Melting point: calculated and measured

Cu2O (Pn-3m): calculated: r2SCAN 1225 K; PBEsol 1105 K | expt.: 1508 K (cuprite, at 80 Pa); 1232 °C, or 1505 K; 1230 °C, or 1503 K (cubic)
orthorhombic NiSi (Pnma): calculated: PBEsol 1258 K; r2SCAN 1275 K | expt.: 992 °C, or 1265 K (MnP type); 990 °C, or 1263 K
CaCu5 (P6/mmm): calculated: PBEsol 1265 K | expt.: 1223 K
FeB-type YPt (Pnma): calculated: PBEsol 1915 K | expt.: 1595 °C, or 1868 K
Th2Zn17 (R-3m): calculated: PET-MAD corrected by r2SCAN, by thermodynamic integration 1238 K | expt.: 1288 K (thermal analysis in sealed Ta crucibles)
stannite Cu2HgSiTe4 (I-42m): calculated: r2SCAN 784.4 K | expt.: 625 °C, or 898 K (tetragonal, congruent)
InBr (Cmcm): calculated: r2SCAN 430.6 K | expt.: 285 °C, or 558 K; 563 K; 563.15 K (orthorhombic)
gray antimony (Sb): calculated: PBEsol 754.2 K | expt.: 903.9 K (IPTS-68 scale); 630 °C, or 903 K (approximate); 630.6 °C, or 903.8 K (gas thermometer); 904 K (CRC Handbook value)
rock-salt SrTe (Fm-3m): calculated: PBEsol 2147 K | expt.: 1490 °C, or 1763 K (rock-salt)
TlI (Cmcm): calculated: r2SCAN 538.3 K | expt.: 440 °C, or 713 K; 442 °C, or 715 K; 438 °C, or 711 K; 441.7 °C, or 714.8 K
B2 RuAl: calculated: r2SCAN 2623 K; PBEsol 2522 K | expt.: 2333 K (B2); 2050 °C, or 2323 K; 2300 K (CsCl type)
AuGa (Pnma): calculated: PBEsol 637.4 K | expt.: 461.3 °C, or 734.5 K (MnP type, congruent); 735 K (experimental phase diagram of Cooke and Hume-Rothery); 734 K
NaCl-type SrS: calculated: r2SCAN 2638 K | expt.: 2226 °C, or 2499 K (cubic); 2227 °C, or 2500 K (cubic); 2590 K
Cu2HgSnS4 (I-42m): calculated: PBEsol 850.2 K | expt.: 1118 K; 849 °C, or 1122 K (tetragonal, congruent)
AuIn2 (Fm-3m): calculated: PBEsol 719.8 K | expt.: 814 K
C14 ZrAl2 (P63/mmc): calculated: PET-MAD, by thermodynamic integration, by a universal potential 2081 K; PET-MAD corrected by r2SCAN, by thermodynamic integration 2069 K; PET-OMat corrected by PBE, by thermodynamic integration, by a potential corrected by DFT 1834 K | expt.: 1922 K; 1920 K; 1645 °C, or 1918 K (congruent); 1911 K (hexagonal, melting or decomposition, not distinguished)